Calculated properties

Calculations on the zinc indium tin nitride ZnIn2SnN4 (No. 121) with HSE yield a volume of 14.5 Å³/atom.
Calculations on the scandium hafnium nitride ScHfN2 (No. 141) with r²SCAN yield a volume of 11.4 Å³/atom.
Calculations on the lithium ruthenium oxide Li5Ru4O12 (No. 10) with r²SCAN yield a volume of 10.5 Å³/atom.
With r²SCAN, we obtain for Zr4Ta4N11 (C2/m) a volume of 13.9 Å³/atom.
Calculations on lithium beryllium silicate (Li2BeSiO4) (No. 121) with r²SCAN+rVV10 yield a volume of 8.5 Å³/atom. Measurements on Li2BeSiO4 (Pc) find a volume of 8.88 Å³/atom (diffraction).
Calculations on CaBe(CO3)2 (No. 81) with r²SCAN yield a volume of 13.9 Å³/atom.
Calculations on PbCuO2 (Imma) with r²SCAN+U yield a volume of 14.2 Å³/atom.
With r²SCAN, we obtain for ordered Hf0.5Zr0.5I4 (No. 5) a volume of 43.9 Å³/atom.
Calculations on intermetallic Hf2Cu2Ga3 (No. 63) with r²SCAN yield a volume of 15.9 Å³/atom.
With r²SCAN+rVV10, we obtain for HgSn2Ge12As2 (No. 164) a volume of 24.0 Å³/atom.
With r²SCAN, we obtain for the manganese vanadium sulfide MnV2S3 (No. 193) a volume of 16.2 Å³/atom.
With r²SCAN, we obtain for Ca2Mg3AgAs4 (P-3m1) a volume of 23.0 Å³/atom.
With r²SCAN, we obtain for NaPd7CdTlB2 (No. 51) a volume of 15.3 Å³/atom.
With r²SCAN, we obtain for intermetallic CaRhIn2 (No. 63) a volume of 22.2 Å³/atom.
With r²SCAN, we obtain for Y3PdAu (R3) a volume of 25.2 Å³/atom.
Calculations on bcc platinum with r²SCAN yield a volume of 15.5 Å³/atom. As measured, Pt (Fm-3m) has a volume of 15.08 Å³/atom (diffraction).
With r²SCAN, we obtain for Heusler ScPt2Al a volume of 16.0 Å³/atom.
Calculations on the gold titanium nitride Au3Ti6N4 (No. 162) (NSP calculation) with r²SCAN yield a volume of 12.6 Å³/atom.
Calculations on HfSiAs (No. 139) with r²SCAN yield a volume of 17.7 Å³/atom.
With rev-vdW-DF2, we obtain for the potassium barium telluride K2BaTe2 (No. 19) a volume of 47.0 Å³/atom.
Calculations on Nb8O9N7 (Pmm2) with r²SCAN yield a volume of 13.0 Å³/atom.
Calculations on the cadmium gold oxide CdAu2O4 (No. 88) with r²SCAN+rVV10 yield a volume of 12.5 Å³/atom.
With r²SCAN, we obtain for tricopper arsenide (Cu3As) (No. 63) a volume of 14.3 Å³/atom. Experimentally, Cu3As (P-3c1) has a volume of 13.48 Å³/atom (diffraction).
With r²SCAN, we obtain for La6Ti5TcSb5AsO36 (C2) a volume of 13.5 Å³/atom.